Computed values

Crystal & Space group & System & Theory & Result & measured \\
\hline
BaNi$_{2}$P$_{2}$ & I4/mmm & - & PBEsol+DMFT at 600 K with a fixed double counting, paramagnetic & PM-state E$_{gap}$ (DMFT) 0.0 eV; mass enhancement m*/m from DFT+DMFT 1.19; coefficient of the T-linear electronic heat capacity per formula unit in DMFT 9.0 mJ/(mol K²); largest equal-time local moment along one axis in DMFT 1.01 μ_B; largest PM-state long-lived site magnetic moment along one axis calculated with DMFT 0.07 μ_B & band gap = 0 eV (a metal, no gap) \\
hexagonal titanium diboride & - & - & r2SCAN meta-GGA & formation energy -1.11 eV atom⁻¹ & formation enthalpy = -71 kcal/mol (C32, hexagonal) \\
antifluorite rubidium telluride & Fm$\bar{3}$m & - & diffusion Monte Carlo on cohesion (with LDA's fixed nodes) & DMC atomization energy per atom 2.55 eV atom⁻¹ & - \\
tetragonal strontium molybdate & - & - & derived from the RPA on formation and cohesion (on r2SCAN's orbitals) & formation energy per oxygen atom in the random phase approximation -3.98 eV & - \\
Bi4MnFe3O12 & P1 & - & r2SCAN+U & elastic shear modulus 46 GPa; Young's modulus (Y) 120 GPa & - \\
Sr$_{2}$Mg$_{2}$P$_{3}$ & C2/m & - & r2SCAN meta-GGA & magnetization M 0.00 μ_B/atom & - \\
D03 Fe$_{3}$Ga & - & (110) surface plane & DFT (PBEsol) & surface energy 2.27 J m-2 & - \\
AuGa & Pnma & - & revTPSS & elastic shear modulus 25 GPa; Young's modulus (Y) 69 GPa & - \\
beta-gallium(III) nitride & - & - & derived from G₀W₀@HSE06 & one-shot GW bandgap correction ΔE$_{g}$ on top of HSE06 0.65 eV & - \\
MgZr$_{2}$H$_{6}$ & R$\bar{3}$m & - & r2SCAN meta-GGA & formation energy -0.53 eV atom⁻¹ & - \\
thallium pyrovanadate & P$\bar{3}$m1 & (0001) surface plane & r2SCAN meta-GGA & VBM depth below vacuum 5.20 eV & - \\
CaTiGeO5 & C2/c & - & G₀W₀@r2SCAN & offset of the lowest direct bandgap above the fundamental bandgap in one-shot GW before excitonic corrections 0.05 eV & - \\